## Sc3Ir3GaGe2 (P-62m)
r²SCAN results
incompressibility: 172 GPa

## As4S10 (R3c)
r²SCAN results
incompressibility: 4 GPa

## La5IrSe4 (I4/m)
r²SCAN results
incompressibility: 63 GPa

## La2SiP (Cmcm)
r2SCAN+rVV10 results
incompressibility: 73 GPa

## defect chalcopyrite MnGa2Se4
r2SCAN+rVV10 results
incompressibility: 42 GPa
measured: bulk modulus 44 GPa (low-pressure tetragonal phase, high-pressure X-ray diffraction)

## Ag2SnTe2Se (Cmc21)
r²SCAN results
incompressibility: 42 GPa

## α-Sm2S3 (Pnma)
r²SCAN results
incompressibility: 83 GPa

## Sc4SeS3 (Cmmm)
r²SCAN results
incompressibility: 100 GPa

## MgCdSe2 (I-42d)
r²SCAN results
incompressibility: 50 GPa

## MgCu2-type SrPt2
r2SCAN+rVV10 results
incompressibility: 138 GPa

## NdAgO2 (R-3m)
r²SCAN results
incompressibility: 106 GPa

## YCrTeO6 (P-31c)
r²SCAN results
incompressibility: 162 GPa

## HfTa2 (P63/mmc)
r²SCAN results
incompressibility: 163 GPa

## LiPtPb4 (I4/mcm)
r²SCAN results
incompressibility: 50 GPa

## Li3CuV4O12 (C2)
r2SCAN+rVV10 results
incompressibility: 40 GPa

## Sc2GeP (I41/amd)
r²SCAN results
incompressibility: 88 GPa

## LaPd4Sn12 (Im-3)
GGA-PBEsol results
incompressibility: 82 GPa

## CrMnB3 (Cmcm)
r²SCAN results
incompressibility: 233 GPa

## MnGaAl3 (Imma)
r²SCAN results
incompressibility: 85 GPa

## kilchoanite (Ca3Si2O7)
r²SCAN results
incompressibility: 92 GPa

## HgAs2 (P-3m1)
r2SCAN+D4 results
incompressibility: 25 GPa

## CaAu2Al (Pnma)
r²SCAN results
incompressibility: 79 GPa

## Na5Cu3(HAsO4)(AsO4)3 (P1)
r2SCAN+U results
incompressibility: 67 GPa

## AgMg2InS4 (Pmn21)
r²SCAN results
incompressibility: 59 GPa